Ru2Ni intermetallic (space group P-3m1, trigonal) by MS2 => volume 13 Å³/atom
Al5P2As3 (space group I-4m2) by GFN1-xTB (tight binding) => volume 22 Å³/atom
LiAl2NbO6 (lithium aluminum niobium oxide) (space group R3, rhombohedral) by r2SCAN meta-GGA => volume 9 Å³/atom
Mg2CdZnS4 (space group Amm2) by HSE06 hybrid DFT => volume 23 Å³/atom
CsKGe2F6 (space group Pm) by DFT (PBEsol) => volume 20 Å³/atom
Pt5Ga intermetallic (space group P-62m, hexagonal) by r2SCAN-L => volume 16 Å³/atom
Ti4InC2Se (space group P-6m2) by AM05 => volume 14 Å³/atom
AgCuTlInSe4 (space group I-4) by HSE06 hybrid DFT => volume 27 Å³/atom
Pt2Mo-type Ni2V, +0.8% (010) biaxial strain by HSE12s => volume 11 Å³/atom [experiment: unstrained Ni2V (Immm): volume = 11.57 Å³/atom (diffraction)]
BeZnCd2SeTe3 (space group Amm2) by PBEsol+U => volume 28 Å³/atom
ORa2S (space group Imm2, orthorhombic) by HSE06 hybrid DFT => volume 30 Å³/atom
Y2Pt3PdSi2 (yttrium platinum palladium silicide) (space group P3m1, trigonal) by AM05 => volume 18 Å³/atom
HfRhPtIn intermetallic (space group I-4m2, tetragonal) by r2SCAN meta-GGA => volume 17 Å³/atom
RbAuH2 (rubidium gold hydride) (space group R-3m, rhombohedral) by HSE06 hybrid DFT => volume 26 Å³/atom
NaTaF6 (sodium tantalum fluoride) (space group P42/mcm, tetragonal) by DFT (PBEsol) => volume 14 Å³/atom
HgGeF6 (space group R-3) by r2SCAN meta-GGA => volume 13 Å³/atom